First-principles data

Calculations on PtPd2In (space group P4/mmm) with PBEsol yield a cell volume per atom of 15.7 A^3/atom. Calculations on AlCo<sub>2</sub>Ni (space group P4/mmm) with HSE06 (remark: doubtful: it relaxed to a cell whose proportions differ from the given one's by over 8%) yield a cell volume per atom of 11.7 A^3/atom. With PBEsol, we obtain for Cd<sub>2</sub>Be<sub>2</sub>S<sub>3</sub>Se (space group Amm2) (pressurized to 2.5 GPa) a cell volume per atom of 19.0 A^3/atom. With optB88-vdW, we obtain for MgNiP (space group P-6m2) a cell volume per atom of 15.1 A^3/atom. Calculations on In<sub>5</sub>N<sub>4</sub>P (space group R3m) (pressurized to 10 GPa) with r2SCAN+SOC yield a cell volume per atom of 16.1 A^3/atom. With vdW-DF-cx, we obtain for Cd<sub>4</sub>HgSSeTe<sub>3</sub> (space group Cm) a cell volume per atom of 30.9 A^3/atom. With HSE06, we obtain for PdAuO<sub>2</sub> (space group P2/m) a cell volume per atom of 13.7 A^3/atom. Calculations on Cs<sub>2</sub>PdH<sub>4</sub> (space group P4<sub>2</sub>/mnm) ([001] axis strained uniaxially by +1.2%) with LDA yield a cell volume per atom of 21.9 A^3/atom. With vdW-DF2, we obtain for La2NiO2 (space group I4/mmm) a cell volume per atom of 22.0 A^3/atom. With r²SCAN, we obtain for Ga<sub>7</sub>P<sub>3</sub>As<sub>3</sub>Sb (space group R3m) ([0001] axis strained uniaxially by +2.4%) a cell volume per atom of 22.8 A^3/atom. Calculations on AuAlS<sub>2</sub> (space group R-3m) with LDA yield a cell volume per atom of 18.6 A^3/atom. With PBEsol, we obtain for Zr<sub>3</sub>C<sub>2</sub>N (space group P-3m1) a cell volume per atom of 12.4 A^3/atom. With HSE06, we obtain for AlLa (space group Pm-3m) a cell volume per atom of 27.5 A^3/atom. Calculations on CsRb<sub>3</sub>Cu<sub>2</sub>O<sub>4</sub> (space group Amm2) with PBEsol yield a cell volume per atom of 22.7 A^3/atom. Calculations on MgNi<sub>2</sub>Ga (space group P4/mmm) with SevenNet-l3i5 (machine-learned potential) yield a cell volume per atom of 13.0 A^3/atom. Calculations on Ti<sub>6</sub>RhNi (space group Pm-3) with PBEsol yield a cell volume per atom of 14.8 A^3/atom. Calculations on L10 ZnPt with PBEsol yield a cell volume per atom of 14.0 A^3/atom. As measured, ZnPt (P4/mmm) has a volume of 14.40 Å³/atom (diffraction). With HSE06, we obtain for CuAsS (space group P-3m1) a cell volume per atom of 19.5 A^3/atom. Measurements on CuAsS (Pnma) find a volume of 19.35 Å³/atom (298 K, diffraction). With PBEsol, we obtain for Be4Te3O (space group P-43m) a cell volume per atom of 17.3 A^3/atom. Calculations on Mn<sub>3</sub>B<sub>4</sub> (space group Immm) with r²SCAN yield a cell volume per atom of 8.1 A^3/atom. As measured, it has a volume of 8.24 Å³/atom (diffraction). Calculations on BaAu2Ga2 (space group I4/mmm) (+0.75% uniaxial strain along [001]) with HSE06 yield a cell volume per atom of 23.6 A^3/atom. With rev-vdW-DF2, we obtain for NaLuO<sub>2</sub> (space group P6<sub>3</sub>/mmc) (pressurized to 2 GPa) a cell volume per atom of 13.0 A^3/atom. Calculations on SrTiCl6 (space group R-3m) with PET-MAD-S 1.6 (machine-learned potential) yield a cell volume per atom of 33.5 A^3/atom. Calculations on delafossite ScCuO2 (space group R-3m) with rigid-ion Morse (force field) yield a cell volume per atom of 12.7 A^3/atom. As measured, it has a volume of 12.75 Å³/atom (diffraction).